- Sn3As2 in Pn-3m, at 0.5 GPa: PBEsol (remark: doubtful: the k-mesh, or the interpolation on it, may be too coarse) DOS near EF (about ±0.2 eV) 0.280 states/eV per atom
- monoclinic ordered Sn₀.₅Si₀.₅O₂ in C2, #5, at 4.5 GPa: PBE+D3(BJ) (remark: doubtful) harmonic average of the effective mass of holes over crystal directions 6.220 m_e
- inverse Heusler Mn₂CoSb: PBEsol cell length a 5.901 Å, calculated density 9.390 g/cm^3, nearest-neighbor distance averaged over all atoms 2.555 Å; vs expt.: a = 5.904 Å (polycrystal, powder XRD)
- orthorhombic Si5 Sn1 in Imm2, #44: r2SCAN (remark: doubtful: it includes the strain energy of another functional's geometry) ΔEf 0.08 eV atom⁻¹
- orthorhombic O2 Sb1 Se2 V1 in Cmmm, #65: PBEsol mean atomic volume 17.0 A^3/atom
- orthorhombic Fe1 Mn2 Ni12 Pt1 in Pmmm, #47, +1% biaxial strain in the (010) plane: PBEsol longest center-to-vertex distance in the Fe coordination polyhedron 2.515 Å, lattice strain perpendicular to the (010) planes -1.191 %
- tetragonal As1 Rb1 Se1 Zn2 in I4̄m2, #119: BLYP mean atomic volume 31.8 A^3/atom
- Ba2ScTaO6 in Pmm2: PBEsol longest center-to-vertex distance in the O coordination polyhedron 2.189 Å
- orthorhombic ordered AlP₀.₇₅Sb₀.₂₅ in Amm2, #38: GFN1-xTB (tight binding) shear modulus (VRH average) 32.17 GPa, Young's modulus (Voigt–Reuss–Hill average) 83.92 GPa, Poisson's ratio (Hill) 0.304, empirical Vickers hardness estimate 4.857 GPa, polycrystalline longitudinal elastic wave velocity vl 6.141 km/s, aggregate shear-wave velocity VS 3.256 km/s
- trigonal Al2 As1 Bi1 in P3m1, #156: PBE+D3 mean atomic volume 27.6 A^3/atom
- trigonal Al2 In3 N6 Sc1 in P31m, #157, -2.4% uniaxial strain along [11-20]: r2SCAN (remark: without LO-TO splitting) highest optical phonon frequency at Γ 703 cm⁻¹
- cubic Co2 P1 in Fm3̄m, #225, on the lattice of Ir2P: PET-OMat-S (machine-learned potential) shear modulus (VRH average) 40.73 GPa, Young's modulus (Voigt–Reuss–Hill average) 97.81 GPa, elastic stiffness coefficient c11 164.4 GPa, elastic stiffness coefficient c12 -0.45 GPa, elastic stiffness coefficient c44 24.34 GPa, Poisson's ratio (Hill) 0.201
- orthorhombic Al1 B2 P3 in Cmcm, #63: rev-vdW-DF2 ΔEf 0.09 eV atom⁻¹
- hexagonal Ga2 Li1 in P6/mmm, #191: PET-MAD-S 1.6 (machine-learned potential) mean atomic volume 16.7 A^3/atom
- trigonal In3 P2 Sb1 in P3m1, #156: PBEsol mean atomic volume 28.3 A^3/atom
- monoclinic Cr1 F7 Fe1 Sr1 in C2/c, #15: PBE+U ΔEf -3.24 eV atom⁻¹
- InScSTe2, sheet, -2% biaxial strain in its plane: LAK (remark: doubtful) ionisation energy 5.06 eV
- wurtzite AlAs in P63mc, -0.75% uniaxial strain along [1-100]: GW (G₀W₀@PBEsol) theoretical bandgap energy 2.23 eV; vs expt.: unstrained AlAs (F-43m): band gap = 2.13 eV (indirect)
- CaCu3Zn2 in Cmmm: PBE mean atomic volume 16.1 A^3/atom
- hexagonal Cd1 S1 in P6₃mc, #186, +0.75% uniaxial strain along [0001]: PBEsol strain energy per atom 0.264 meV/atom, uniaxial stress (tension positive) 0.524 GPa
- InScN2 in P3m1: PBE shear modulus (VRH average) 48.19 GPa, Young's modulus (Voigt–Reuss–Hill average) 128.6 GPa, elastic stiffness coefficient c11 211.2 GPa, elastic stiffness coefficient c12 109.5 GPa, elastic stiffness coefficient c13 93.53 GPa
- triclinic Al2 O5 Sn1 in P1̄, #2, +1.6% biaxial strain in the (001) plane: PBE longest center-to-vertex distance in the O coordination polyhedron 2.050 Å, lattice strain perpendicular to the (001) planes -1.344 %
- Li2ThN2 in P-3, at 3 GPa: PBEsol (remark: without LO-TO splitting) highest optical phonon frequency at Γ 576 cm⁻¹
- Mo1 Se2, sheet, +1% biaxial strain in its plane: PBEsol electron affinity χ 3.94 eV